{"formula": "indium", "sg": "I4/mmm", "measured": "volume = 26.02 Å³/atom (diffraction)", "xc": "r²SCAN", "volume [Å³/atom]": 26.3}
{"formula": "Ta2FeCoNi4", "sg": "Cmmm", "xc": "r²SCAN", "volume [Å³/atom]": 12.2}
{"formula": "C40 tantalum disilicide", "sg": "P6422", "measured": "volume = 14.47 Å³/atom (diffraction)", "xc": "optB88-vdW", "volume [Å³/atom]": 14.8}
{"formula": "chalcopyrite ZnGeSb2", "sg": "I-42d", "xc": "MS-PBEl", "volume [Å³/atom]": 28.8}
{"formula": "Hf4In", "sg": "Immm", "xc": "SCAN+rVV10", "volume [Å³/atom]": 21.4}
{"formula": "Pd2Zn3", "sg": "P-3m1", "xc": "rMS-RPBEl", "volume [Å³/atom]": 15.9}
{"formula": "Rb2GeF4Br2", "sg": "I4/mmm", "xc": "TM", "volume [Å³/atom]": 24.3}
{"formula": "potassium aurate", "sg": "C2/m", "measured": "KAuO2 (Pmmm): volume = 15.75 Å³/atom (diffraction)", "xc": "HSE", "volume [Å³/atom]": 17.0}